First-principles data

body-centered tetragonal C by PBEsol -> volume 5.9 Å³ per atom [expt.: C (Fd-3m): volume 5.67 Å³/atom (313 K, diffraction)]
CoNi3GeSi3 (space group Pm, #6), biaxially strained by +3% in the (010) plane by r2SCAN -> volume 12.3 Å³ per atom
ordered Hf0.75Zr0.25N (space group C2/m, #12), uniaxial [001] strain of +2% by PET-OMat-S (machine-learned potential) -> volume 11.9 Å³ per atom
ordered Sr0.5Ca0.5CoO2 (space group I4/mmm, #139), biaxially strained by -0.75% in the (110) plane by PBE -> volume 12.5 Å³ per atom
GeSi2 (space group P3m1), -0.8% biaxial strain in the (11-20) plane by PBEsol -> volume 20.6 Å³ per atom
Sc2BiFeO6 (space group R3, #146) by MACE-MPA-0 (machine-learned potential) -> volume 12.7 Å³ per atom
Fe2Co2N (space group P4/mmm, #123), under 7.5 GPa by PBE -> volume 10.2 Å³ per atom
LiAsBr4 (space group C2/m, #12) by r2SCAN+D3(BJ) -> volume 26.4 Å³ per atom
PtSn4 (space group Ccce, #68) by PBE -> volume 24.7 Å³ per atom [expt.: volume 23.39 Å³/atom (diffraction)]
GdScSi4 (space group I-4m2, #119) by MACE-MPA-0 (machine-learned potential) -> volume 18.0 Å³ per atom
HfTa2WC4 (space group R3m, #160), biaxially strained by -1% in the (0001) plane by PBEsol -> volume 10.9 Å³ per atom
HfV (space group Pm-3m, #221) by PBEsol (remark: not the ground state; doubtful) -> volume 17.3 Å³ per atom
Nb2O5 (space group P21/m) by PBE+D3(BJ) -> volume 12.8 Å³ per atom [expt.: Nb2O5 (C2/c): volume 11.91 Å³/atom (diffraction)]
Mg4Co2O7 (space group Cmc21, #36) by PBE+U -> volume 10.3 Å³ per atom
ordered Cd0.25Zn0.75S0.25Te0.75 (space group Pm, #6), biaxially strained by +2% in the (001) plane by PBE -> volume 29.2 Å³ per atom
Pd5InSn (space group R3m) by PET-MAD-S 1.6 (machine-learned potential) -> volume 17.5 Å³ per atom
B1 SrS by PBEsol -> volume 26.6 Å³ per atom [expt.: volume 27.14 Å³/atom (diffraction)]
CuAlAsBr (space group R3m, #160) by PBE+D3 -> volume 21.6 Å³ per atom
AuNiSn2 (space group P3m1) by PBEsol -> volume 19.3 Å³ per atom
gamma-GeTe (space group Pnma, #62) by rev-vdW-DF2 -> volume 27.1 Å³ per atom [expt.: GeTe (Fm-3m): volume 27.16 Å³/atom (diffraction)]
Ga2ScB3As6 (space group P3m1, #156) by rev-vdW-DF2 -> volume 17.1 Å³ per atom
Ge5Si11 (space group Pm) by PBE -> volume 21.4 Å³ per atom
ordered AgGaSe1.5Te0.5 (space group P3m1, #156) by r2SCAN+D3(BJ) -> volume 26.5 Å³ per atom
GeHf2O6 (space group C2) by MACE-MPA-0 (machine-learned potential) -> volume 20.5 Å³ per atom